First-principles data

K$_{2}$RuClBr$_{5}$ (I4mm, #107) | vdW-DF2 | cell volume per atom: 30.6 Å^3/atom
In$_{4}$AlPAs$_{4}$ (R3m, #160) | DFT (LDA) | cell volume per atom: 25.9 Å^3/atom
Sc$_{2}$SiTe (R-3m, #166), (10-10) plane strained biaxially by -1% | DFT-PBEsol | density of states within about 0.2 eV of the Fermi energy: 0.221 states/eV per atom | mean Fermi speed: 5.758 10⁵ m/s | strain energy E$_{s}$: 1.765 meV per atom | mean in-plane stress (negative in compression): -1.284 GPa
TiNb$_{3}$ (Immm, #71) | DFT-HSE06 (remark: without LO-TO splitting) | highest Γ-point phonon frequency: 220 cm-1
VRuNi$_{2}$ (P4/mmm, #123) | DFT-PBEsol | elastic stiffness c13: 191.7 GPa | elastic stiffness c33: 400.1 GPa | elastic stiffness c44: 181.2 GPa | Poisson's ratio ν$_{H}$ in the Hill approximation: 0.287 | longitudinal sound speed in the polycrystalline material: 6.740 km s⁻¹ | aggregate shear-wave velocity V$_{S}$: 3.681 km s⁻¹
MgZn$_{4}$SSe$_{4}$ (R3m, #160), using the CdZn$_{4}$SSe$_{4}$ cell parameters | GAM | calculated E$_{g}$^dir: 1.286 eV
Ir$_{4}$As$_{4}$Te$_{3}$Se (R3, #146) | DFT (LDA) | CBM effective mass: 0.35 m_e
AsTeS$_{2}$ (P1, #1) | PET-OMat-S+D3(BJ) (machine-learned potential) | compression modulus: 13 GPa
MgIrAgAl (F-43m, #216), using the MgIrRhAl cell parameters | DFT-PBEsol | lowest Γ-point phonon frequency excluding acoustic modes (imaginary reported as negative): 144.6 cm-1 | e-ph coupling constant: 0.216 | electronic mean free path at T = 300 K: 24.58 nm
Mg$_{2}$ZrCu (P4/mmm, #123) | mBEEF | formation energy from the elements: -0.04 eV atom⁻¹
β-gallium(III) oxide (C2/m, #12) | DFT-PBEsol | lowest Γ-point phonon frequency excluding acoustic modes (imaginary reported as negative): 105.6 cm-1 | mean κ$_{lat}$ (T = 300 K): 16.40 W/m-K | orientation-averaged phonon thermal conductivity at 300 K for isotopically pure material: 16.56 W/m-K [lab value: thermal conductivity 21 W/(m K) (β)]
HfRuTiSi$_{2}$ (I-4m2, #119), using the HfRuNiSi$_{2}$ cell parameters | DFT-PBEsol (remark: without LO-TO splitting) | highest Γ-point phonon frequency: 660 cm-1
Na$_{2}$InGaS$_{4}$ (I-4, #82) | WC | cell volume per atom: 24.6 Å^3/atom
In$_{2}$GaAlSb$_{2}$P$_{2}$ (P1, #1) | DFT-PBEsol | calculated Vickers hardness (empirical relation): 4.751 GPa | longitudinal sound speed in the polycrystalline material: 4.553 km s⁻¹ | aggregate shear-wave velocity V$_{S}$: 2.530 km s⁻¹ | Debye temperature derived from elastic moduli: 280.7 K
SrBePH (P3m1, #156) | TASK | hole eff. mass (directional harmonic avg.): 0.940 m_e
orthorhombic VIr | PET-OMAD-S (machine-learned potential) | cell volume per atom: 13.4 Å^3/atom [lab value: volume 13.67 Å³/atom (diffraction)]
SnSi$_{5}$ (I-4m2, #119), 1.5 GPa | SCAN0 | calculated E$_{g}$^dir: 1.741 eV
ZrTe (zirconium monotelluride) (P4/nmm, #129), (001) plane strained biaxially by +2.4% | vdW-DF3-opt1 | strain energy E$_{s}$: 16.08 meV per atom | mean in-plane stress (negative in compression): 4.086 GPa
Cs$_{2}$NiO$_{2}$ (I4/mmm, #139) | DFT-PBEsol | cell volume per atom: 25.3 Å^3/atom
ZrCuAg (P4/nmm, #129) | MACE-MPA-0 (machine-learned potential) (remark: doubtful: it relaxed to a cell whose proportions differ from the given one's by over 8%) | cell volume per atom: 17.8 Å^3/atom
Cs2AuAs (Cmcm), at 2 GPa | rSCAN | calculated E$_{g}$^dir: 1.085 eV
Ba2IrZnN (P4/mmm) | SevenNet-l3i5 (machine-learned potential) | lowest Γ-point phonon frequency excluding acoustic modes (imaginary reported as negative): 39.71 cm-1
CaZr$_{2}$Ir$_{2}$ (I4/mmm, #139), (001) plane strained biaxially by -1.5% | mBEEF | density of states within about 0.2 eV of the Fermi energy: 0.657 states/eV per atom | strain energy E$_{s}$: 4.831 meV per atom | mean in-plane stress (negative in compression): -2.541 GPa
Rb$_{2}$Ag$_{2}$SeTe (P-6m2, #187) | ωB97X | calculated E$_{g}$^dir: 4.772 eV
Au2Ni4MnMgN2 (I4/mmm, tetragonal), under biaxial strain of -3% in the (100) plane, other dimensions fixed | DFT-PBEsol (remark: not the ground state) | magnetic moment per atom: 0.34 Bohr magnetons per atom
Zn$_{3}$NF$_{3}$ (Pm-3m, #221) | DFT-r2SCAN | mean κ$_{lat}$ (T = 300 K): 6.230 W/m-K | orientation-averaged phonon thermal conductivity at 300 K for isotopically pure material: 6.285 W/m-K
HfPd$_{6}$Zn (P4/mmm, #123) | DFT-PBEsol | cell volume per atom: 14.9 Å^3/atom
In$_{2}$CH$_{2}$ (P-3m1, #164) | TM | CBM effective mass: 0.45 m_e
ordered AlSb$_{0.75}$As$_{0.25}$ (P-43m, #215) | DFT-PBEsol | linear birefringence (e-ray index minus o-ray index): 0.000
CuPdAs (P4/nmm, #129), using the RhPdAs cell parameters | DFT-r2SCAN | mean NN distance: 2.571 Å | mean bond length between the Cu site and its 12 nearest neighbours: 2.684 Å
HgMg2ZnSeTe3 (Amm2) | vdW-DF3-opt1 (remark: doubtful: it includes the strain energy of another functional's geometry) | formation energy from the elements: -0.58 eV atom⁻¹
AgNO3 (R-3c) | RS-DDH | calculated electronic band gap: 3.75 eV